Computed values

## Ti2VC3 (C2/m)
r2SCAN results
calculated band gap: 0.00 eV

## Ge2TeSe (R3m)
HSE06 results
calculated band gap: 0.76 eV

## Cs3GaSe3 (C2/m)
r2SCANh results
calculated band gap: 3.17 eV

## sillimanite (Al2SiO5) (Pnma, No. 62)
HSE06 results
calculated band gap: 7.08 eV
measured: band gap 9.1 eV (single crystal, XPS valence edge plus core-level electron energy loss onset)

## ThLi2N2 (P-3m1, No. 164)
r2SCAN+D4 results
calculated band gap: 2.60 eV

## BeAl2O4 (beryllium aluminium oxide) (Pmma, No. 51)
HSE06 results
calculated band gap: 6.72 eV
measured: BeAl2O4 (Pnma): band gap 9.0 eV (approximate value)

## Li4OBrCl (P4/nmm, No. 129)
HSE06 results
calculated band gap: 6.31 eV

## KHf8C2N8 (P2/m)
r2SCAN results
calculated band gap: 0.00 eV

## GaAlAs2 (Pca21)
r2SCAN+rVV10 results
calculated band gap: 1.67 eV

## VZrSi (Pnma, No. 62)
r2SCAN results
calculated band gap: 0.00 eV

## Al31ZnAs31Po (Cm, No. 8)
r2SCANh results
calculated band gap: 2.03 eV

## Sr2BaGeO5 (I4/mcm, No. 140)
HSE06 results
calculated band gap: 4.40 eV

## monoclinic argentic oxide, start: HSE06
GW (G0W0@HSE06) results
calculated band gap: 0.98 eV
measured: band gap 1.0 eV (lower end of a quoted experimental range)

## SrSO4 (strontium sulphate) (P21/c, No. 14)
HSE06 results
calculated band gap: 8.02 eV

## ReAl7In8Cu16S32 (P-4, No. 81)
r2SCANh results
calculated band gap: 1.28 eV

## EuP5O14 (P21/c, No. 14)
HSE06 results
calculated band gap: 3.44 eV